1. rhombohedral yttrium oxyfluoride (R-3m), (0001) facet, d_slab = 6.3 Å: revPBE theoretical minimum direct band gap 5.225 eV; vs experiment: bulk YOF (R-3m): band gap = 7.2 eV (powder)
2. HfMoC (Pnma), v_Hf⁰, 24-atom simulation cell: DFT-PBE mean density of states in a window of roughly ±0.4 eV centred on EF 0.590 states/eV per atom
3. antifluorite Mg2Ge (Fm-3m), neutral B interstitial, 24-atom cell: B3LYP (remark: doubtful) net μ_spin per cell 0.000 μ_B, highest spin moment of any atom 0.000 μ_B
4. Zr3Ru3VSi2 (P-62m), (10-10) facet, d_slab = 17.2 Å: DFT-PBE theoretical bandgap 0.00 eV
5. tetragonal stannous oxide, biaxially strained by +0.5% in the (001) plane: vdW-DF-cx mean density of states in a window of roughly ±0.4 eV centred on EF 0.039 states/eV per atom
6. InCuGa2O4 (P-6m2), As_O (next to 3 Ga and 1 In), 6.25% As doping: DFT-PBEsol average distance from the impurity site to the 4 nearest atoms 2.711 Å, ΔV/V (per-atom volumes) 9.484 %
7. Ni2GeSi (P21/m), (010) surface, 5.1 Å film: DFT-PBE workfunction 4.52 eV
8. WMoSe4 (Pmma), two-dimensional crystal, number of layers: 1: PET-MAD-S 1.6+D3(BJ) (machine-learned potential) energy of cleavage 0.44 J/m^2
9. Ga3AlAs2Sb2 (P3m1), neutral Ga vacancy (next to 1 As and 3 Sb), 32-atom cell: DFT (LDA) mean outward NN displacement Δr around the defect -0.327 Å, maximum change in position of a host atom 0.361 Å
10. VMo3N4 (P-3m1), Ti_V, 1-in-4 replacement: PET-MAD-S 1.6 (machine-learned potential) substitution energy -1.17 eV
11. tungsten disulphide (WS2), P_S in a sheet, biaxially strained in plane by -2%, doped at 1 in 24: revPBE (remark: doubtful) workfunction 5.55 eV
12. ThSc3 (Pm-3m): DFT-PBEsol bulk modulus K 56 GPa